HSE predicts that Gd2S3-type Y$_{2}$O$_{3}$ in Pnma (-2% [010] uniaxial strain) has a calculated minimum direct energy gap of 4.307 eV, a ΔE vs. the undeformed cell of 5.290 meV per atom and a σ (uniaxial, tension positive) of -6.510 GPa. When unstrained Y2O3 (cubic, Ia-3) is measured, the band gap is 5.6 eV.
r²SCAN gives Cd$_{2}$Ni$_{3}$Pt$_{3}$ in Pmmm an electronic DOS in a window of about ±0.2 eV centered on the Fermi energy of 0.642 states/eV per atom, a spin polarisation near the Fermi level of -47.04 %, a VRH shear modulus G of 63.38 GPa, a Hill-averaged Young's modulus of 170.3 GPa, a largest local spin magnetic moment μ$_{spin}$ of 0.783 μ_B and a VRH Poisson's ratio of 0.343.
DD-RSH-CAM predicts that Pb$_{2}$CaTe$_{3}$ in Immm (same cell size and shape as CaSn$_{2}$Te$_{3}$) has a calculated band gap of 1.44 eV.
r²SCAN predicts that HfPbS$_{3}$ in R3c ((0001) in-plane biaxial strain of -1.6%) has a cell volume per atom of 23.5 Å3/atom. When unstrained HfPbS3 (Pnma) is measured, the volume is 23.40 Å³/atom (diffraction).
GGA-PBEsol predicts that MgTa2S4 in Imm2 (at 4 GPa) (remark: doubtful: the gap is so narrow that the bands may be crossed or inverted) has a calculated minimum direct energy gap of 0.394 eV.
r2SCAN+rVV10 predicts that Ta$_{4}$Te$_{5}$S$_{3}$ in Cm has a density of 8.159 g/cm^3, a mean nearest-neighbor separation of 2.589 Å, a lattice parameter a of 27.66 Å, a unit cell dimension b of 3.538 Å, a cell parameter along the c axis of 6.099 Å and an interaxial angle β in the conventional cell of 96.04 deg.
r2SCAN+D3(BJ) gives WS$_{3}$ in Pbcn (under an applied pressure of 0.5 GPa) a cell volume per atom of 23.5 Å3/atom.
HSE predicts that CaAg$_{2}$SiS$_{4}$ in Pmn2$_{1}$ ((001) in-plane biaxial strain of -1.5%) has a calculated band gap of 2.99 eV.
r²SCAN gives IrMgF$_{6}$ in R-3 (remark: doubtful: two programs disagree under PBEsol) a lattice parameter a of 5.025 Å.
GGA-PBEsol predicts that PdCuFe$_{2}$Te$_{8}$ in C2/m has a net spin moment of 0.09 μ_B/atom.
GGA-PBEsol gives Ti$_{2}$MgO$_{4}$ spinel in Fd-3m ((111) in-plane biaxial strain of -1.2%) a cell volume per atom of 10.6 Å3/atom.
N12 gives Mg$_{2}$Pb$_{3}$S$_{5}$ in C2/m a conduction-band effective mass of 0.27 m₀.
HSE predicts that Mg$_{4}$RbSb$_{3}$ in P4/mmm has a calculated minimum direct energy gap of 1.619 eV and a harmonic mean of the directional hole effective masses of 0.537 m₀.
GGA-PBEsol gives SnMgCs$_{2}$Se$_{4}$ in I-42m (same cell size and shape as Cs$_{2}$MgSnTe$_{4}$) a VRH shear modulus G of 5.63 GPa, a Hill-averaged Young's modulus of 13.62 GPa, a c$_{11}$ of 14.85 GPa, a c$_{12}$ of 3.18 GPa and a c$_{13}$ of -1.94 GPa.
HSE predicts that Pb$_{4}$CoRu$_{3}$La$_{2}$ in P-4m2 (remark: without LO-TO splitting) has a highest Γ-point phonon frequency of 231 cm⁻¹.
r²SCAN gives Al$_{2}$BiLaO$_{6}$ in Imm2 a cell volume per atom of 11.0 Å3/atom.
HSE gives ZrMgK$_{2}$Se$_{3}$S in C2/m (44% unlike-species pairs, C2/m ordering) a calculated band gap of 1.68 eV.
GGA-PBEsol gives Al$_{2}$BaGeO$_{6}$ in R-3 a cell volume per atom of 13.1 Å3/atom.
GGA-PBEsol gives Hf$_{2}$Se$_{3}$ in C2/m a cell volume per atom of 21.6 Å3/atom.
r2SCAN-L gives Pb$_{2}$RhHf$_{6}$ in P-62m (+2% [0001] uniaxial strain) an electronic DOS in a window of about ±0.2 eV centered on the Fermi energy of 0.817 states/eV per atom.
mBEEF predicts that GaCu$_{2}$La in R-3m has an electronic DOS in a window of about ±0.2 eV centered on the Fermi energy of 0.700 states/eV per atom, a ⟨v$_{F}$⟩ of 4.128 10⁵ m/s and a relative energy E$_{rel}$ (reference: P63/mmc structure) of -2.90 meV per atom.
r²SCAN gives SnSrO$_{3}$ in Imma (+2% biaxial strain parallel to (100), zero out-of-plane strain) (remark: doubtful) a harmonic mean of the directional hole effective masses of 1.672 m₀.
GGA-PBEsol gives HfSnMgN in Cmcm (on the lattice of HfSnZnN) an electronic DOS in a window of about ±0.2 eV centered on the Fermi energy of 0.285 states/eV per atom.
HSEsol gives RhTa in P4/nmm an electronic DOS in a window of about ±0.2 eV centered on the Fermi energy of 0.615 states/eV per atom.